Computed values

GeSi9 (space group Imm2, orthorhombic) was studied in evGW@r²SCAN, where its calculated VBM–CBM gap equals 1.02 eV.

Within r²SCAN+D3(BJ), ZnBiI (space group Cmcm, orthorhombic) (+1.6% axial strain along [001] at fixed cross-section) (remark: doubtful: the gap is so narrow that the bands may be crossed or inverted) is found to have a calculated VBM–CBM gap of 0.07 eV.

Within DFT-HSE06, CsH2N (space group Cm, monoclinic) ((100) biaxial strain, ε = +1%) is found to have a calculated VBM–CBM gap of 3.09 eV.

Within DD-r²SCANH, Be2Cd2ZnHgS6 (space group Cm, monoclinic) (+0.75% shear, axes [100] and [010]) is found to have a calculated VBM–CBM gap of 2.80 eV.

Within HSE06+D3(BJ), cinnabar-type mercuric oxide is found to have a calculated VBM–CBM gap of 2.69 eV. In the lab, HgO (Pnma) shows a band gap of 2.2 eV (at an unstated temperature).

Within DFT-r2SCAN, AlBPSb (space group P3m1) (-1% biaxial strain in the (0001) plane) is found to have a calculated VBM–CBM gap of 0.80 eV.

Sn7Se2Te5 (space group C2/m, monoclinic) (+4.5% shear, axes [100] and [010]) was studied in DFT-HSE06, where its calculated VBM–CBM gap equals 0.00 eV.

Within HISS, Li2CaSiS4 (space group I-42m, tetragonal) is found to have a calculated VBM–CBM gap of 4.21 eV.